- demicheleite-(Cl) (BiSCl): PET-MAD-S 1.6+D3(BJ) (machine-learned potential) volume 25.7 Å³ per atom [observed: volume 25.79 Å³/atom (diffraction)]
- Sr2CoPd3Ga4 in P-4m2: DFT (PBEsol) (remark: doubtful: it relaxed to a cell whose proportions differ from the given one's by over 8%) density of states within about 0.2 eV of the Fermi level 0.572 states/eV per atom, spin polarisation near the Fermi level 3.55 %, largest spin moment on one atom 0.116 μB
- Ga2AlP3 in C222: DFT (PBEsol) formation energy -0.46 eV per atom
- MnPtAl in P6_3/mmc: MACE-MPA-0 (machine-learned potential) shear modulus (Hill average) 46.67 GPa, Young's modulus (Hill average) 126.9 GPa, elastic constant C11 278.0 GPa, elastic constant C12 155.2 GPa, elastic constant C13 81.59 GPa, elastic constant C33 207.2 GPa
- ordered Hg0.375Zn0.625S0.625Se0.375 in P3m1: Stillinger-Weber (force field) elastic constant C44 24.97 GPa, Poisson's ratio (Hill average) 0.343, longitudinal speed of sound in a polycrystal 4.287 km/s, transverse speed of sound in a polycrystal 2.098 km/s, elastic Debye temperature 247.6 K
- Si3ZrO8 in P-42m: SCAN+rVV10 (remark: doubtful: it relaxed to a cell whose proportions differ from the given one's by over 8%) volume 10.2 Å³ per atom
- Nb8Cr in I4/mmm: DFT (PBEsol) volume 16.8 Å³ per atom
- BaSrInVO6 in F-43m: AM05 mean electron effective mass 2.08 electron masses
- GeSi3C3 in R3m, at 2.5 GPa: DFT (r2SCAN) change in volume -1.980 %
- W2RuCo5 in Amm2, +3% uniaxial deformation along [010], cell otherwise fixed: DFT (r2SCAN) density of states within about 0.2 eV of the Fermi level 0.886 states/eV per atom, energy relative to the unstrained cell 16.15 meV/atom, uniaxial stress, positive in tension 14.03 GPa
- Ta3Pd2 in I4/mmm, -3% (100) biaxial strain: DFT (r2SCAN) volume 16.5 Å³ per atom
- Be2HgZn2Se5 in R3m: DFT (r2SCAN) volume 21.7 Å³ per atom